Calculated properties

formula; space group; system; functional; remark; result; experimental value
NbNi3; P63/mmc; (0001) surface, 4.3 Å film; r2SCAN; -; surface energy σ 2.23 J/m²; -
Fe3Co2Si3; Cmmm; -; r2SCAN; -; "electronic DOS in a window of about ±0.4 eV centered on the Fermi energy 0.407 states/eV per atom; spin polarization near the Fermi level 50.31 %; max. atomic spin moment ms 2.916 Bohr magnetons; orbital magnetic moment of the most magnetic element 0.017 Bohr magnetons"; -
Zr3RhN; Cmcm; -; PBEsol; -; volume per atom 16.4 Å^3/atom; -
Cu2GeS3; Imm2; (100) surface, 5.6 Å film; r2SCAN; doubtful: the gap is so narrow that the bands may be crossed or inverted; computed direct band gap 0.180 eV; bulk Cu2GeS3 (Cc): band gap = 1.59 eV (exciton photoluminescence)
(010)-oriented U2CrN3 surface; Immm; 5.5 Å thick film; LDA; -; "electronic DOS in a window of about ±0.2 eV centered on the Fermi energy 1.396 states/eV per atom; spin polarization near the Fermi level 36.76 %; max. atomic spin moment ms 2.259 Bohr magnetons"; -
CaLaSe2; P4/mmm; -; SOGGA11; doubtful: it includes the strain energy of another functional's geometry; formation energy from the elements -1.99 eV/atom; -
tetragonal scheelite bismuth vanadium tetraoxide; -; -; PBEsol; -; compression modulus 138 GPa; BiVO4 (C2/c): bulk modulus = 150 GPa
NiAg5Cu6Sn4; Pm; neutral silver vacancy (V_Ag) (site 4 of 5), 32-atom supercell; LDA; -; electronic DOS in a window of about ±0.4 eV centered on the Fermi energy 0.337 states/eV per atom; -
Sc2C3N6; C2/m; neutral interstitial oxygen (O_i), 33-atom supercell, referenced to the pure elements; PBEsol; -; formation enthalpy 0.39 eV; -
MgPb3S2Se2; Pmm2; -; r2SCAN; -; "computed maximum bandgap in the neighbourhood of the Fermi energy 0.500 eV; computed energy of the lowest unoccupied state relative to the highest occupied state 0.500 eV"; -
Zn2PN3; Cmc21; -; DD-r2SCANH+SOC; -; "computed maximum bandgap in the neighbourhood of the Fermi energy 4.749 eV; computed energy of the lowest unoccupied state relative to the highest occupied state 4.749 eV"; band gap = 3.8 eV (powder, 295 K, diffuse reflectance)
(010)-oriented CsNa2F3 surface; Immm; 9.1 Å thick film; HSE12s; -; computed direct band gap 7.195 eV; -
Au10Zn2Bi; P-1; gallium-on-zinc substitution (Ga_Zn) (site 1 of 2), on 1 of 4 sublattice sites; PBEsol; -; "lattice parameter a 5.461 Å; b 7.008 Å; c-axis lattice parameter 7.209 Å; avg. dopant–NN distance (10 neighbors) 2.718 Å; relative change in mean atomic volume 0.308 %"; -
Co2Pt; Pnma; -; HSE03; -; computed bandgap energy 0.00 eV; -
CsO3; P21/c; (100) surface, 11.6 Å film; HSE06; -; computed direct band gap 0.625 eV; -
(100)-oriented SrAg2GaGe surface; I4mm; 4.5 Å thick film; HSE06; doubtful: it includes the strain energy of another functional's geometry; surface energy σ 0.84 J/m²; -
In2Ga2P3As; R3m; neutral H interstitial, 48-atom cell; PBEsol; doubtful; "total spin magnetic moment of the cell 0.500 Bohr magnetons; max. atomic spin moment ms 0.030 Bohr magnetons"; -
kesterite-type copper zinc tin selenide; -; zirconium-on-tin substitution (Zr_Sn), on 1 of 5 sublattice sites; r2SCAN+D3(BJ)-ATM; -; substitution energy -2.30 eV; -
Nb2PtSi2; P4/mbm; neutral silicon vacancy (V_Si), 30-atom supercell, referenced to the pure elements; vdW-DF2; doubtful: it includes the strain energy of another functional's geometry; formation enthalpy 0.02 eV; -
PuI3 (plutonium(III) iodide); Cmcm; sheet, 2 ML; r2SCAN+D3(BJ); -; valence band maximum below the vacuum level 5.55 eV; -
Mg8Rh2Au; C2/m; -; HSE06; doubtful: it includes the strain energy of another functional's geometry; formation energy from the elements -0.42 eV/atom; -
SrTe3; P-421m; (100) surface, 7.8 Å film; PBEsol; -; surface energy σ 0.14 J/m²; -
(110)-oriented Mg4In2N surface; I41/amd; 6.2 Å thick film; HSE06; -; electronic DOS in a window of about ±0.2 eV centered on the Fermi energy 0.383 states/eV per atom; -
Co2C (dicobalt carbide); Pnnm; -; PBEsol; -; volume per atom 8.9 Å^3/atom; volume = 9.38 Å³/atom (diffraction)